First-principles data

With DFT-LDA, we obtain for NaCl-type SnS an incompressibility of 66 GPa. As measured, SnS (Pnma) has a bulk modulus of 38.68 GPa (polycrystal, 97% dense, ultrasonic speeds).

With SevenNet-l3i5 (machine-learned potential), we obtain for Cu<sub>2</sub>InAlS<sub>4</sub> (space group P-3m1, #164) an incompressibility of 66 GPa.

With EAM (force field), we obtain for CoPtNi<sub>2</sub> (space group Cmmm, #65) an incompressibility of 200 GPa.

Calculations on HfSiO<sub>4</sub> (space group F-43m, #216) with PET-MAD-S 1.6+D3(BJ) (machine-learned potential) yield an incompressibility of 110 GPa.

Calculations on Ge (space group Pm-3m, #221) (under an applied pressure of 10 GPa) with PET-OMAD-S (machine-learned potential) yield an incompressibility of 126 GPa. When Ge (diamond structure, Fd-3m) at ambient pressure is measured, the bulk modulus is 77 GPa (single crystal).

With MACE-MPA-0 (machine-learned potential), we obtain for Ba2TiPbO6 (space group Fm-3m) an incompressibility of 131 GPa.

Calculations on PdPt<sub>2</sub>NiSi<sub>4</sub> (space group Pm, #6) with MACE-MPA-0 (machine-learned potential) yield an incompressibility of 171 GPa.

With PET-MAD-S 1.6 (machine-learned potential), we obtain for PbGe<sub>5</sub>C<sub>6</sub> (space group P3m1, #156) an incompressibility of 163 GPa.

Calculations on Zn3SeTe2 (space group I-4m2) with PBEsol+D3 yield an incompressibility of 59 GPa.

With GGA-PBEsol, we obtain for ScAl2GaO6 (space group R3) an incompressibility of 217 GPa.

Calculations on SnPb2C3 (space group Imm2) with PET-MAD-S 1.6 (machine-learned potential) yield an incompressibility of 96 GPa.

With PET-OMat-S (machine-learned potential), we obtain for Sc<sub>4</sub>Ru<sub>2</sub>InAl (space group Pmmm, #47) an incompressibility of 97 GPa.